Computed values

At the HSE06 level, alumina (Al<sub>2</sub>O<sub>3</sub>) (Pbcn) shows a calculated minimum direct band gap of 7.57 eV, a ρ<sub>calc</sub> of 4.09 g/cm3 and an E<sub>compound</sub> − E<sub>competing</sub> phases of 101 meV/atom. When Al2O3 (α, R-3c) is measured, the band gap is 8.8 eV (direct) and the density is 3.97 g/cm³ (theoretical density).
According to r²SCAN0, cubic spinel zinc indate has a calculated minimum direct band gap of 4.19 eV, a ρ<sub>calc</sub> of 6.85 g/cm3 and an E<sub>compound</sub> − E<sub>competing</sub> phases of 31 meV/atom.
At the HSE06 level, Ag<sub>2</sub>Ta<sub>4</sub>O<sub>11</sub> (R-3c) shows a calculated minimum direct band gap of 4.20 eV. As measured, it has a band gap of 3.9 eV (powder).
According to HSE06, SiPN<sub>3</sub> (P2<sub>1</sub>) has a calculated minimum direct band gap of 5.88 eV.
At the HSEsol level, half-Heusler lithium zinc phosphide shows a calculated minimum direct band gap of 2.57 eV, a ρ<sub>calc</sub> of 3.75 g/cm3 and an E<sub>compound</sub> − E<sub>competing</sub> phases of -132 meV/atom.
At the HSE06 level, AgCdGaTe<sub>3</sub> (Cc) shows a calculated minimum direct band gap of 1.05 eV.
According to HSEsol, Aurivillius-phase barium bismuth niobate has a calculated minimum direct band gap of 3.23 eV, a calculated electronic band gap E<sub>g</sub> with SOC included of 2.84 eV, a ρ<sub>calc</sub> of 7.93 g/cm3 and an E<sub>compound</sub> − E<sub>competing</sub> phases of 20 meV/atom. Experiment gives it a band gap of 3.3 eV (tetragonal).
According to r²SCAN, Y<sub>3</sub>AlO<sub>6</sub> (Cmc2<sub>1</sub>) has a calculated minimum direct band gap of 5.25 eV.
At the r²SCAN+rVV10 level, Mg3CdSe4 (P-43m) shows a calculated minimum direct band gap of 2.60 eV.
At the HSE06 level, silver metagermanate (Ag<sub>2</sub>GeO<sub>3</sub>) (Cmc2<sub>1</sub>) shows a calculated minimum direct band gap of 1.55 eV.
According to HSE06, cubic pyrochlore calcium pyrotantalate has a calculated minimum direct band gap of 3.79 eV.
According to HSE06, CuCdAlTe<sub>3</sub> (Cc) has a calculated minimum direct band gap of 1.73 eV and a calculated electronic band gap E<sub>g</sub> with SOC included of 1.53 eV.
According to r²SCANh, La<sub>3</sub>BiO<sub>7</sub> (Cmcm) has a calculated minimum direct band gap of 2.98 eV, a calculated electronic band gap E<sub>g</sub> with SOC included of 2.74 eV, a ρ<sub>calc</sub> of 7.01 g/cm3 and an E<sub>compound</sub> − E<sub>competing</sub> phases of -59 meV/atom.
According to HSE06, TiMo(PO4)3 (Cc) has a calculated minimum direct band gap of 1.82 eV.
According to HSE06, β-yttrium fluorosulfide has a calculated minimum direct band gap of 4.37 eV.
According to HSE06, NaLa<sub>5</sub>Te<sub>8</sub> (I-4) has a calculated minimum direct band gap of 1.75 eV, a ρ<sub>calc</sub> of 6.38 g/cm3 and an E<sub>compound</sub> − E<sub>competing</sub> phases of -2 meV/atom.